DFT results

Q: What does DFT-PBEsol give for lithium niobite (LiNbO2) (-3.6% uniaxial strain along [0001])?
A: The CBM effective mass is 1.46 m0.

Task: estimate the Stillinger-Weber (force field) result for trigonal ordered ZnSe0.5Te0.5 (No. 156) (+1.5% shear strain between [1-100] and [0001]).
Answer: wavenumber of the lowest-lying optical phonon at the Brillouin zone centre (negative if imaginary) 76.13 1/cm

Q: What does DFT-PBE give for Au (Fm-3m)?
A: The mean atomic volume is 17.9 Å³/atom.
In experiments on Au (Fm-3m), the volume is 16.96 Å³/atom (diffraction).

Q: What does DFT-PBE give for monoclinic O6Si2Ti (No. 5) (-1.5% biaxial strain in the (001) plane)?
A: The a is 9.331 Å, the cell parameter along the b axis is 4.977 Å, the lattice constant c is 5.785 Å, the density is 2.473 g/cm³, the ⟨dNN⟩ is 1.651 Å and the shortest Ti nearest-neighbour distance is 1.813 Å.

Task: estimate the DFT-PBEsol result for rhombohedral BiLi3S3 (No. 161) (at 5 GPa).
Answer: mean atomic volume 16.7 Å³/atom

Q: What does PET-OMat-S (machine-learned potential) give for tetragonal Re3W (No. 123)?
A: The formation energy per atom is 0.22 eV per atom.

Task: estimate the rev-vdW-DF2 result for monoclinic ordered W0.25Mo0.75O3 (No. 6).
Answer: hole eff. mass (directional harmonic avg.) 1.806 m0

Task: estimate the DFT-PBE result for tetragonal AlV2 (No. 136) (-3.6% biaxial strain in the (001) plane, other dimensions held).
Answer: N(E) within ~0.4 eV of EF 0.915 states/eV per atom, E_strain 46.27 meV atom⁻¹ and average in-plane stress (tensile positive) -16.02 GPa

Task: estimate the PET-OMat-S+D3(BJ) (machine-learned potential) result for 2H-indium(III) arsenide (-2% biaxial strain in the (0001) plane) (remark: without LO-TO splitting).
Answer: highest phonon wavenumber at q = 0 (without LO–TO splitting) 217 1/cm
Experiment gives InAs (P63mc) a highest zone-centre phonon of 217.2 cm⁻¹ (nanostructure, 78 K, Raman scattering).

Q: What does rev-vdW-DF2 give for GeScInTe4 (R3m)?
A: The N(E) within ~0.2 eV of EF is 0.349 states/eV per atom.

Task: estimate the DFT (r2SCAN) result for hexagonal MoReS2Se2 (No. 187) (+1.6% biaxial strain in the (0001) plane, other dimensions held).
Answer: N(E) within ~0.2 eV of EF 0.464 states/eV per atom

Task: estimate the DFT-PBE result for orthorhombic O4TaTl (No. 36).
Answer: mean atomic volume 14.3 Å³/atom